When triclinic Mg4Sn3GeAs8 in P1 is calculated with hybrid DFT (HSE06), the calculated E_gap is 1.40 eV.

We ran hybrid DFT (HSE06) on orthorhombic Ni4V2Ge5 in Ibam (+1% strain applied along the [100] axis) and found that its calculated E_gap is 0.00 eV.

When orthorhombic GeHfO4 in Amm2 is calculated with hybrid DFT (HSE06), the calculated E_gap is 6.11 eV.

When tetragonal Cs2NiBrCl5 in I4mm (under biaxial strain of +2.4% in the (001) plane, other dimensions fixed) is calculated with hybrid DFT (HSE06), the calculated E_gap is 1.78 eV.

When C28H18N2O2 in P21/c (at 6 GPa) is calculated with non-SCC DFTB+LJ (tight binding), the calculated E_gap is 0.81 eV. Measurements on C28H18N2O2 (P21/c) find an optical gap of 1.7 eV (film, UV-vis absorption edge).

When rhombohedral Bi3AsS2Te4 in R3m (cell parameters taken from Bi3SbS2Te4) is calculated with rev-vdW-DF2, the calculated E_gap is 0.20 eV.

When rhombohedral As2Te3 in R-3c (cell parameters taken from Sb2Te3) is calculated with hybrid DFT (HSE06), the calculated E_gap is 0.75 eV. Experiment gives unstrained As2Te3 (amorphous) an optical gap of 0.83 eV (298 K, Tauc gap).

We ran PBEsol+SOC on hexagonal Cu2AlGaO4 in P-6m2 and found that its calculated E_gap is 1.28 eV. Experimentally, CuAl0.5Ga0.5O2 (alloy, R-3m) has a band gap of 2.84 eV (optical absorption).

When orthorhombic TaPt3 in Pmmn (cell parameters taken from TaAu3) is calculated with DFT-PBEsol, the calculated E_gap is 0.00 eV.

We ran hybrid DFT (HSE06) on triclinic Co9AgCu2 in P-1 (under biaxial strain of -1.5% in the (001) plane, other dimensions fixed) and found that its calculated E_gap is 0.00 eV.

When triclinic Ge2SnSi3C6 in P1 is calculated with DFT (r2SCAN), the calculated E_gap is 0.53 eV.

We ran M06-SX on trigonal MgHg2Se3 in P-3m1 and found that its calculated E_gap is 0.00 eV.